formula	space group	case	measured	functional	remark	result
titanium monosilicide (TiSi)	Cmmm	relaxed from Cmmm	-	PBEsol	-	volume 14.1 Å³/atom
Al₂AgCo	P4/mmm	-	-	PBE	not the ground state	volume 14.0 Å³/atom
ordered Sn₀.₅Ge₀.₅Te	Pm	-	-	PBEsol	doubtful	energy relative to the P2/m order -5.774 meV/atom
ordered In₀.₂₅Ga₀.₇₅N	Cm	biaxial ε∥ = -1.5%, (100) plane	-	PBE	-	volume 12.7 Å³/atom
Sn₂Ni₂CuAg₃	Pm	-1% uniaxial deformation along [001]	-	LDA	doubtful: the average over energy may be far from the value at the Fermi level itself, and can even change the other way	density of states within about 0.2 eV of the Fermi level 0.445 states/eV per atom
BiCoAg₂	Fm3̄m	-	-	r2SCAN	-	volume 19.6 Å³/atom
ZnZr₄GeC₂	P6̄m2	-	-	PBE	-	lattice constant a 3.332 Å; lattice constant c 14.10 Å; density 6.458 g/cm³; mean distance to the nearest neighbour 2.468 Å; shortest distance from C to its first shell of neighbours 2.301 Å; longest distance from C to its first shell of neighbours 2.309 Å
ordered Sn₀.₁₂₅Si₀.₈₇₅C	Pm	-	-	SCAN	doubtful: it includes the strain energy of another functional's geometry	formation energy -0.12 eV/atom
PbSiP2	R3m	-	-	PBE	-	computed band gap 0.22 eV
Ti2TaNbN4	P2/m	-	-	LDA	doubtful: it includes the strain energy of another functional's geometry	formation energy -2.01 eV/atom
Cu₂AgCo	P2/m	-	-	PET-OMat-S (machine-learned potential)	without LO-TO splitting	highest zone-center phonon 252 cm-1
Al₂In₂N₃Sb	P3m1	P = 2 GPa	-	r2SCAN+D4	-	density of states within about 0.2 eV of the Fermi level 0.127 states/eV per atom
AlBNP	P3m1	biaxial ε∥ = -3%, (0001) plane	-	PBE	-	hole mass (harmonic mean over directions) 0.393 m_e; energy relative to the unstrained cell 30.10 meV/atom; mean in-plane stress, positive in tension -14.44 GPa
Co₃Nb	Pm3̄m	in the NbRu₃ lattice	-	MACE-MPA-0 (machine-learned potential)	without LO-TO splitting	highest zone-center phonon 114 cm-1
GeSb2Te4	-	sheet	-	PBEsol	-	lattice constant a 4.181 Å; mean distance to the nearest neighbour 2.944 Å; height between the outermost atoms 10.91 Å
TiSiC2	P3m1	-	-	PBE	-	computed smallest direct gap 0.954 eV
LuCo9Ge2	I41/amd	-	-	PBE	-	magnetic moment 0.84 μB/atom
L12 Zn₃Nb	-	-	-	LDA	-	elastic constant C44 122.4 GPa; Poisson's ratio (Hill average) 0.250; longitudinal speed of sound in a polycrystal 5.800 km/s; transverse speed of sound in a polycrystal 3.349 km/s; elastic Debye temperature 460.4 K
Zn₂YKSb₂	Pmm2	P = 3 GPa	-	PBEsol	doubtful	density of states within about 0.2 eV of the Fermi level 0.409 states/eV per atom
HfAl₂PbO₆	P4/mmm	-	-	PBEsol	doubtful	hole mass (harmonic mean over directions) 0.469 m_e
TaNbCN	P4/mmm	+1.2% biaxial strain in the (001) plane	-	r2SCAN	-	density of states within about 0.2 eV of the Fermi level 0.395 states/eV per atom; mean Fermi velocity 8.885 10⁵ m/s; energy relative to the unstrained cell 7.394 meV/atom; mean in-plane stress, positive in tension 9.085 GPa
InAs	C2/m	-	InAs (F-43m): volume = 27.79 Å³/atom (diffraction)	TPSS	-	volume 22.6 Å³/atom
Ga₅NSb₄	I4̄	-	-	PET-MAD-S 1.6 (machine-learned potential)	-	bulk modulus 59 GPa
CLYC (CLYC)	-	biaxial ε∥ = +1%, (110) plane	unstrained Cs2LiYCl6 (Fm-3m): density = 3.31 g/cm³	PBE	-	density 3.150 g/cm³; mean distance to the nearest neighbour 2.867 Å; shortest distance from Y to its first shell of neighbours 2.650 Å; longest distance from Y to its first shell of neighbours 2.652 Å; strain normal to the (110) plane -0.686 %
HfSiGe₂	P3m1	-	-	PET-OMAD-S (machine-learned potential)	doubtful: it relaxed to a cell whose proportions differ from the given one's by over 8%	volume 23.7 Å³/atom
Al₂CuAg	P6̄m2	biaxial ε∥ = +1%, (101̄0) plane	-	PBEsol	-	density of states within about 0.2 eV of the Fermi level 0.251 states/eV per atom; energy relative to the unstrained cell 2.026 meV/atom; mean in-plane stress, positive in tension 2.045 GPa
CrVCl₆	-	sheet	-	r2SCAN	-	work function 6.23 eV
tetragonal lead titanate	P4mm	-	-	GW (G0W0@PBE)	-	computed band gap 3.60 eV
boron nitride (BN)	P6̄m2	-	a = 2.504, c = 6.674 Å (α-BN, graphite type); BN (cubic, F-43m): density = 3.48 g/cm³ (theoretical full density)	rev-vdW-DF2	-	lattice constant a 2.511 Å; lattice constant c 6.476 Å; density 2.331 g/cm³; mean distance to the nearest neighbour 1.449 Å; shortest distance from B to its first shell of neighbours 1.449 Å; longest distance from B to its first shell of neighbours 1.449 Å
niobium monoxide (NbO)	Pm3̄m	-	-	WC	-	density of states within about 0.2 eV of the Fermi level 0.376 states/eV per atom
ordered SnS₀.₅Se₀.₅	R3̄m	in the Pb₂SSe lattice	-	PBE0	doubtful: the step to a band edge, which was taken from another method's bands, may not hold here	computed band gap 0.00 eV
platinum (Pt)	-	-	-	PBEsol	-	density of states within about 0.2 eV of the Fermi level 1.889 states/eV per atom; mean Fermi velocity 4.146 10⁵ m/s